With SG4, we obtain for ZrGeO4 [Cmmm] a transverse speed of sound in a polycrystal of 4.340 km/s and an elastic Debye temperature of 645.8 K.
With r2SCAN+rVV10, we obtain for CuNiCo4 [F-43m] an energy of formation of 0.24 eV/atom.
Calculations on MgAgAs-type LuNiSb with LDA yield a calculated band gap of 0.22 eV.
Calculations on ZnWO₄ (zinc tungstate) [P2/c] (under uniaxial strain of +2.4% in the [001] direction, other dimensions fixed) with r2SCAN (remark: without LO-TO splitting) yield a top optical phonon of 889 cm-1. Experimentally, unstrained ZnWO4 (P2/c) has a highest zone-centre phonon of 906.9 cm⁻¹ (Raman scattering).
With PET-MAD-S 1.6+D3(BJ) (machine-learned potential), we obtain for N₈Si₅Zr [R3̄m] a volume of 9.1 Å³/atom.
Calculations on 1T-tantalum ditelluride [P3̄m1] with sX-LDA yield a calculated band gap of 0.00 eV. Experimentally, TaTe2 (C2/m) has a band gap of 0 eV (metallic, no gap).
With HSE06, we obtain for In₂LaPd [Fm3̄m] a calculated band gap of 0.00 eV.
With PBEsol, we obtain for BaPdSrZn [R3m] (in the BaSrPdAl lattice) a phonon-limited resistivity at 300 K of 30.5 μΩ cm.